First-principles data

With DFT (PBEsol), we obtain for Mg3BN3 (P4/mmm) a volume of 10.6 Å³ per atom. Experimentally, Mg3BN3 (P63/mmc) has a volume of 12.46 Å³/atom (diffraction). Calculations on chalcopyrite CdSiAs2 (I-42d) (-1% biaxial strain in the (100) plane) with DFT (PBEsol) (remark: without LO-TO splitting) yield a highest zone-center phonon of 386 cm⁻¹. With BEEF-vdW, we obtain for 3R-NbSe2 (R3m) a density of states within about 0.2 eV of the Fermi level of 0.967 states/eV per atom and a mean Fermi velocity of 2.155 10⁵ m/s. Calculations on Sn3CdO4 (Amm2) (on the lattice of Sn3ZnO4) with LAK yield a density of states within about 0.2 eV of the Fermi level of 0.031 states/eV per atom. Calculations on HfPt3S8 (P-3m1) (+3% biaxial strain in the (0001) plane, other dimensions held) with MACE-MPA-0+D3(BJ) (machine-learned potential) yield a lowest optical phonon at the zone centre (negative if imaginary) of 13.39 cm⁻¹. Calculations on BeZnSn2As4 (I-42m) with MACE-MPA-0 (machine-learned potential) (remark: without LO-TO splitting) yield a highest zone-center phonon of 485 cm⁻¹. Calculations on SrPdSn3 (I4mm) with PET-OMat-S (machine-learned potential) yield a formation energy of -0.58 eV per atom. Calculations on NaLiSn2F6 (R3) with DFT (PBEsol) yield a lowest optical phonon at the zone centre (negative if imaginary) of 55.22 cm⁻¹, a mean electronic relative permittivity of 2.871, a long-wavelength refractive index (mean over directions) of 1.694 and a birefringence (extraordinary less ordinary index) of -0.005. Calculations on ordered In0.25Ga0.75P0.75As0.25 (R3m) with DFT (PBEsol) yield a volume of 22.0 Å³ per atom. Calculations on Hf4AgCu (P4/mmm) with LAK yield a density of states within about 0.2 eV of the Fermi level of 0.411 states/eV per atom. With r2SCAN meta-GGA, we obtain for HfNbWAl9 (Fmm2) a formation energy of -0.36 eV per atom. With DFT (PBEsol), we obtain for Mg2Hg2SSeTe2 (Cmm2) (remark: without LO-TO splitting) a highest zone-center phonon of 324 cm⁻¹.